Simulation summary

Calculations on Nb1 Ru1 V1 W1 (F-43m) with PBEsol yield a volume of 14.8 Å³/atom.
With r²SCAN, we obtain for Al1 Dy1 Mg1 Pb2 (P3m1) a volume of 27.7 Å³/atom.
Calculations on SnGe7Pb4 (P3m1) with r2SCAN+rVV10 yield a formation energy per atom of 0.26 eV/atom.
With r2SCAN+D3(BJ), we obtain for In1 P1 (Cmc2<sub>1</sub>) a volume of 25.4 Å³/atom. Experiment gives In1 P1 (F-43m) a volume of 25.41 Å³/atom (diffraction).
With Stillinger-Weber (force field), we obtain for Cd1 Hg1 S4 Zn2 (P-42m) ([110]–[001] shear strain: +5.4%) (remark: without LO-TO splitting) a maximum zone-center phonon frequency (no LO-TO splitting) of 455 1/cm.
Calculations on HfSiO4 (Pnc2) (on the lattice of SiGeO4) with optB86b-vdW yield a calculated minimum direct energy gap of 4.995 eV.
Calculations on K2Na2MgZn3P4 (Fmm2) (+1% uniaxial strain along [100]) with MACE-MPA-0 (machine-learned potential) yield a min. optical phonon freq. at Γ (imag. as negative) of 83.14 1/cm.
With vdW-DF3-opt2, we obtain for Au3 Ta1 (P4/mmm) a DOS near E<sub>F</sub> (about ±0.2 eV) of 0.544 states/eV per atom and an average electron speed at the Fermi level of 6.445 10⁵ m/s.
With DD-RSH-CAM, we obtain for Al2 Mg1 S4 (R-3m) a calculated band gap of 3.78 eV. In experiments on Al2 Mg1 S4 (Pnma), the band gap is 4.14 eV (single crystal, 300 K, optical energy gap).
With PET-OMat-S+D3(BJ) (machine-learned potential), we obtain for Hf1 I6 Na2 (R-3) an elastic tensor component C<sub>44</sub> of 6.78 GPa and a Poisson's ratio (Voigt–Reuss–Hill average) of 0.257.
With r²SCAN, we obtain for P2 Sc1 Ti1 (I4<sub>1</sub>/amd) (constrained to the ScHfP<sub>2</sub> lattice) a phonon contribution to the basal-plane electrical resistivity at room temperature of 61.52 μΩ-cm, a c-axis resistivity due to electron-phonon scattering at room temperature of 84.38 μΩ-cm, an e-ph coupling constant of 0.626 and a mean free path of electrons at room temperature of 2.598 nm.
With r²SCAN, we obtain for Li1 N1 O1 Ti1 (Pmmn) a volume of 9.1 Å³/atom.
With GW (G₀W₀@r2SCAN), we obtain for tetradymite-type Bi<sub>2</sub>Te<sub>2</sub>Se a calculated band gap of 0.67 eV. Measurements on it find a band gap of 0.28 eV (kawazulite, rhombohedral tetradymite-type, 295 K, infrared transmission).
Calculations on Al2 Cr1 Zn1 (I-4m2) (constrained to the WZnAl<sub>2</sub> lattice) with PBEsol (remark: without LO-TO splitting) yield a maximum zone-center phonon frequency (no LO-TO splitting) of 310 1/cm.
Calculations on Ag1 Lu1 Pd2 (P4/mmm) with HISS yield a calculated band gap of 0.00 eV.
With PBEsol, we obtain for Cd1 Pb3 Sn1 Te5 (R3m) (remark: without LO-TO splitting) a maximum zone-center phonon frequency (no LO-TO splitting) of 130 1/cm.
With MACE-MPA-0 (machine-learned potential), we obtain for Ag1 Au1 Cu1 In1 (I-4m2) a min. optical phonon freq. at Γ (imag. as negative) of 81.29 1/cm.
Calculations on Mg1 Pb1 S4 Sr2 (P2/m) with r²SCAN yield a mean distance between the magnesium site and the 6 closest atoms of 2.793 Å.
With OFR2, we obtain for Al3 Ru2 (I4/mmm) (ε<sub>biax</sub> = -4.5% in the (110) plane) a volume of 12.6 Å³/atom.
With HSE03+SOC, we obtain for MoW2 (Cmme) (on the lattice of TaW2) a calculated band gap of 0.00 eV.
With PBEsol, we obtain for Lu3 Mg1 O1 (Pm-3m) (ε<sub>biax</sub> = +2% in the (111) plane) a DOS near E<sub>F</sub> (about ±0.2 eV) of 0.546 states/eV per atom, a ΔE vs. the undeformed cell of 8.477 meV/atom and an average in-plane normal stress (+ tensile, − compressive) of 3.321 GPa.
With r2SCAN+SOC, we obtain for Ba1 Sn2 Te4 Tl2 (C2/m) a direction-averaged hole mass m<sub>h</sub> (harmonic mean) of 0.207 m0.
With HSE06, we obtain for Cu1 Si2 Y1 Zn1 (I-4m2) a compression modulus of 103 GPa.
Calculations on Cs2Ag2SeTe (P-6m2) with HSE06 yield a conduction-band effective mass of 0.15 m0.